{"formula": "cubic NdMg₂", "sg": "Fd3̄m, cubic", "xc": "DFT (PBE)", "bulk modulus K [GPa]": 39}
{"formula": "cubic Cs₂InAlF₆", "sg": "Fm3̄m, cubic", "xc": "DFT (r2SCAN)", "calculated density [g/cm³]": 4.74, "decomposition energy (negative if stable) [meV/atom]": 35, "cohesive energy (E_coh) [eV atom⁻¹]": 4.42}
{"formula": "monoclinic thionyl dichloride", "sg": "P2₁/c, monoclinic", "xc": "hybrid DFT (HSE06)", "calculated minimum direct band gap [eV]": 4.88}
{"formula": "tetragonal TiAu₂", "sg": "I4/mmm, tetragonal", "case": "spin-unpolarized", "xc": "DFT (r2SCAN)", "E_f [eV atom⁻¹]": -0.46}
{"formula": "Li2MgGe", "sg": "Pmmn", "xc": "DFT (r2SCAN)", "V/N [Å³ per atom]": 17.1}
{"formula": "hexagonal titanium dioxide", "sg": "P6₂22, hexagonal", "xc": "DFT (PBE)", "E_f [eV atom⁻¹]": -3.02, "experiment": "TiO2 (rutile, P42/mnm): formation enthalpy -945 kJ/mol (298.15 K)"}
{"formula": "BaFeO2F", "sg": "P4/mmm", "xc": "hybrid DFT (HSE06)", "calculated electronic band gap [eV]": 2.90}
{"formula": "cubic NaTl₂ScF₆", "sg": "Fm3̄m, cubic", "xc": "r2SCAN0", "E_f [eV atom⁻¹]": -3.19}
{"formula": "tetragonal ditellurium bromide", "sg": "I4/mmm, tetragonal", "xc": "rev-vdW-DF2", "calculated Eg (freestanding monolayer) [eV]": 0.39}
{"formula": "tetragonal Na₂ZnSnS₄", "xc": "r2SCAN+rVV10", "calculated electronic band gap [eV]": 2.48, "experiment": "band gap 3.1 eV (tetragonal)"}
{"formula": "LiMn2O4", "sg": "Imma", "case": "start: r²SCAN", "xc": "DFT (r2SCAN)", "band gap of the r2SCAN starting point for G0W0 [eV]": 0.28}
{"formula": "monoclinic CaO₃(BrO₃)", "sg": "P2₁/m, monoclinic", "xc": "DFT (r2SCAN)", "net magnetization [μ_B/atom]": 0.00}
{"formula": "orthorhombic GdLuCu₂Ge₂", "sg": "Pmn2₁, orthorhombic", "xc": "DFT (r2SCAN)", "calculated density [g/cm³]": 9.02, "decomposition energy (negative if stable) [meV/atom]": 12, "cohesive energy (E_coh) [eV atom⁻¹]": 4.68, "electronic density of states at the Fermi level N(EF) [per eV per atom]": 0.13}
{"formula": "PdCuSn", "sg": "Pnma", "xc": "DFT (r2SCAN)", "net magnetization [μ_B/atom]": 0.00}
{"formula": "orthorhombic calcium chromite", "sg": "Pmmn, orthorhombic", "xc": "r2SCAN+rVV10", "E_f [eV atom⁻¹]": -2.76, "experiment": "CaCr2O4 (Pnma): formation enthalpy -1830 kJ/mol (298 K, thermochemical tables)"}
{"formula": "Rb3Mn2Br7", "sg": "P63", "xc": "r2SCAN+U+rVV10", "V/N [Å³ per atom]": 35.0}
{"formula": "double perovskite La₂CuRuO₆", "xc": "DFT (r2SCAN)", "E_f [eV atom⁻¹]": -2.40}
{"formula": "LiFeCl4", "sg": "Pmn21", "xc": "DFT (PBE)", "V/N [Å³ per atom]": 30.6}
{"formula": "hexagonal Ba₂CoRuO₆", "sg": "P6₃mc, hexagonal", "xc": "DFT (r2SCAN)", "E_f [eV atom⁻¹]": -2.08}
{"formula": "orthorhombic Cs₂CoSe₂", "sg": "Ibam, orthorhombic", "xc": "r2SCAN+rVV10", "E_f [eV atom⁻¹]": -1.02}
{"formula": "tetragonal Mn₅CoGa₂", "sg": "P4̄m2, tetragonal", "xc": "DFT (r2SCAN)", "E_f [eV atom⁻¹]": -0.18}
{"formula": "zircon-type titanium orthosilicate", "xc": "r2SCAN+U", "V/N [Å³ per atom]": 9.7}
{"formula": "orthorhombic K₂LiAlN₂", "sg": "Ibam, orthorhombic", "xc": "hybrid DFT (HSE06)", "calculated electronic band gap [eV]": 2.74}
{"formula": "triclinic Li₄Cr₃F₁₂", "sg": "P1̄, triclinic", "xc": "r2SCAN+U", "calculated density [g/cm³]": 3.52, "decomposition energy (negative if stable) [meV/atom]": 1}
{"formula": "hexagonal barium selenide", "sg": "P6₃/mmc, hexagonal", "xc": "r2SCAN+rVV10", "net magnetization [μ_B/atom]": 0.00}
{"formula": "RbLiSi2O5", "sg": "P21", "xc": "DD-r2SCANH with spin-orbit coupling", "excess of the smallest direct bandgap over the fundamental bandgap at the DD-r2SCANH level [eV]": 0.08}
{"formula": "rhombohedral KCdP₇", "sg": "R3, rhombohedral", "xc": "DFT (r2SCAN)", "calculated density [g/cm³]": 2.49, "decomposition energy (negative if stable) [meV/atom]": 65, "cohesive energy (E_coh) [eV atom⁻¹]": 3.06}
{"formula": "LiMn(O2)(PO4)", "sg": "C2/m", "xc": "r2SCAN+U", "net magnetization [μ_B/atom]": 0.33}
{"formula": "tetragonal NaSr₂LaTi₄O₁₂", "sg": "P4̄2m, tetragonal", "xc": "r2SCANh", "calculated density [g/cm³]": 5.14}
{"formula": "NiCoAc2O6", "sg": "R-3", "xc": "r2SCAN+U", "largest atomic magnetic moment [μB]": 1.53, "Js [T]": 0.29}
{"formula": "rhombohedral thallium sesquichloride", "sg": "R3̄, rhombohedral", "xc": "r2SCAN+rVV10", "calculated density [g/cm³]": 5.52, "cohesive energy (E_coh) [eV atom⁻¹]": 2.84, "experiment": "Tl2Cl3 (phase not stated): density 5.9 g/cm³"}
{"formula": "tetragonal CaLaAu₂Pb₂", "sg": "P4̄m2, tetragonal", "xc": "DFT (r2SCAN)", "Au d bandwidth Wd (middle 80% of filled states) [eV]": 0.92}